HfSnTe4 [P-3m1] by rev-vdW-DF2 -> volume 33 Å³ per atom
rhombohedral GeTe by DFT-r2SCAN -> volume 28 Å³ per atom; vs observed: GeTe (Fm-3m): volume 27.27 Å³/atom (diffraction)
WCo4Ni3 [P-4m2] by PET-OMat-S (machine-learned potential) -> volume 11 Å³ per atom
Co5Ag6Ir [P3m1] by DFT-PBE -> volume 15 Å³ per atom
La2ScAlO6 [I4/m], +1% biaxial strain in the (001) plane by DFT-r2SCAN -> volume 12 Å³ per atom
thortveitite (Sc2Si2O7) [C2/m], -2% biaxial strain in the (001) plane by PET-OMAD-S (machine-learned potential) -> volume 11 Å³ per atom; vs observed: unstrained Sc2Si2O7 (C2/m): volume 11.47 Å³/atom (diffraction)
L12 Ni3Fe [Pm-3m] by DFT-PBEsol -> volume 11 Å³ per atom; vs observed: volume 11.14 Å³/atom (diffraction)
In3GaSbAs3 [Pmm2], +1% biaxial strain in the (001) plane by PET-OMat-S+D3(BJ) (machine-learned potential) -> volume 29 Å³ per atom
ScSb [P6_3/mmc] by PET-OMat-S (machine-learned potential) -> volume 32 Å³ per atom; vs observed: ScSb (Fm-3m): volume 25.05 Å³/atom (diffraction)
marcasite-type RuAs2 [Pnnm], +1.5% uniaxial strain along [010] by DFT-PBEsol -> volume 17 Å³ per atom; vs observed: unstrained RuAs2 (Pnnm): volume 16.61 Å³/atom (diffraction)
LiPdGa2 [Fm-3m], at 5 GPa by PET-OMat-S (machine-learned potential) -> volume 14 Å³ per atom; vs observed: LiPdGa2 (Fm-3m) at ambient pressure: volume 13.87 Å³/atom (diffraction)
Zn2SnSiO6 [R3] by MACE-MPA-0 (machine-learned potential) -> volume 11 Å³ per atom
ScBN2 [P-6m2] by optB88-vdW -> volume 11 Å³ per atom
TaNbRu2 [P4/mmm] by LAK -> volume 17 Å³ per atom
WMoN2 [Pmma], +3% uniaxial strain along [010] by DFT-r2SCAN -> volume 10 Å³ per atom
AlCu [R-3m] by PET-MAD-S 1.6 (machine-learned potential) -> volume 13 Å³ per atom; vs observed: AlCu (C2/m): volume 14.03 Å³/atom (diffraction)
BaPbZr2O6 [Cm], -1.5% biaxial strain in the (100) plane by DFT-PBEsol -> volume 14 Å³ per atom
In8P5As3 [Pm] by GFN1-xTB (tight binding) -> volume 27 Å³ per atom
AuCu2 [P-3m1] by DFT-PBEsol -> volume 14 Å³ per atom
Ni2MnGa [Fm-3m], +1% biaxial strain in the (001) plane by PET-OMat-S (machine-learned potential) -> volume 12 Å³ per atom
AlBN2 [Amm2] by MACE-MPA-0+D3(BJ) (machine-learned potential) -> volume 10 Å³ per atom
Al2NP [P-6m2] by rVV10 -> volume 21 Å³ per atom
Co2AuCu3Sn6 [P312], +3.6% uniaxial strain along [11-20] by MACE-MPA-0 (machine-learned potential) -> volume 19 Å³ per atom
InGaO3 [R-3] by SevenNet-0 (machine-learned potential) -> volume 12 Å³ per atom; vs observed: InGaO3 (P63/mmc): volume 11.42 Å³/atom (diffraction)
Mg4HfSiO8 [F-43m] by DFT-PBE -> volume 11 Å³ per atom
La3Sc3Tl2C2 [P-4m2] by PET-MAD-S 1.6 (machine-learned potential) -> volume 24 Å³ per atom
AgTaO3 [R-3c], +1.5% uniaxial strain along [0001] by DFT (LDA) -> volume 12 Å³ per atom; vs observed: unstrained AgTaO3 (R3c): volume 12.10 Å³/atom (diffraction)
orthorhombic perovskite BaTiO3, +1.2% biaxial strain in the (100) plane by rigid-ion Morse (force field) (remark: doubtful) -> volume 13 Å³ per atom; vs observed: unstrained BaTiO3 (Amm2): volume 12.87 Å³/atom (diffraction)
MnP-type VAs by SevenNet-0 (machine-learned potential) -> volume 15 Å³ per atom
hcp Ni, -0.8% biaxial strain in the (11-20) plane by CHGNet 0.3.0 (machine-learned potential) -> volume 11 Å³ per atom; vs observed: unstrained Ni (Fm-3m): volume 10.94 Å³/atom (diffraction)
ZrWC2 [P-6m2], -2% biaxial strain in the (0001) plane by revPBE -> volume 12 Å³ per atom
Y2Ni8GaAl [Cmmm], -0.5% biaxial strain in the (010) plane by PET-OMat-S (machine-learned potential) -> volume 14 Å³ per atom